{"compound": "CdHg₅S₆", "space_group": "Pm", "method": "DFT (r2SCAN)", "remark": "doubtful: it includes the strain energy of another functional's geometry", "ΔH_f [eV per atom]": -0.32}
{"compound": "TiCrP", "space_group": "P6̄2m", "method": "rev-vdW-DF2", "remark": "doubtful: it includes the strain energy of another functional's geometry", "ΔH_f [eV per atom]": -0.98}
{"compound": "LaYSc₂O₆", "space_group": "Pm", "system": "at 3 GPa", "method": "DFT-PBE", "average volume per atom [Å³/atom]": 13.5}
{"compound": "Si₄C₃Ge", "space_group": "P3m1", "method": "rev-vdW-DF2", "average DOS within approximately ±0.2 eV of the Fermi level [states/eV per atom]": 0.206}
{"compound": "Bi₂RuFeO₆", "space_group": "C2/m", "system": "at 3 GPa", "method": "r2SCAN+rVV10", "net magnetization [Bohr magnetons per atom]": 0.60}
{"compound": "TaW2O8", "space_group": "Amm2", "system": "+0.8% uniaxial strain along [010]", "method": "DFT-PBE", "average DOS within approximately ±0.4 eV of the Fermi level [states/eV per atom]": 0.194}
{"compound": "4H-GeC", "space_group": "P6₃mc", "method": "hybrid DFT (HSE06)", "computed smallest direct gap [eV]": 4.402}
{"compound": "KCl", "method": "DFT (r2SCAN)", "average volume per atom [Å³/atom]": 31.1, "experiment": "volume = 31.08 Å³/atom (298 K, diffraction)"}
{"compound": "Cd₄SeTe₃", "space_group": "Pmm2", "system": "-1.5% biaxial strain in the (100) plane", "method": "HSE06@PBE", "computed energy gap [eV]": 1.23}
{"compound": "GaN", "method": "PBE0@PBE", "computed smallest direct gap [eV]": 4.066, "experiment": "band gap = 3.39 eV (2H, 300 K)"}
{"compound": "AlN", "method": "r2SCAN+D3(BJ)", "computed smallest direct gap [eV]": 4.754, "experiment": "band gap = 6.2 eV (wurtzite, 300 K, direct)"}
{"compound": "CuPt-ordered Ga₂PAs", "space_group": "R3m", "method": "WC", "minimum optical phonon frequency ω_min at the Γ point (imaginary modes negative) [1/cm]": 65.52}